Computed values

Ge2SSe [Amm2]
functional: HSE06@PBE
theoretical band gap E_g: 0.86 eV
experiment: Ge2SSe (alloy, Pnma): band gap = 1.38 eV (polarised absorption and photoreflectance)

Mg3ZnO4 [Pm-3m], +0.8% biaxial strain in the (001) plane
functional: PBE
average volume per atom: 9.8 Å³/atom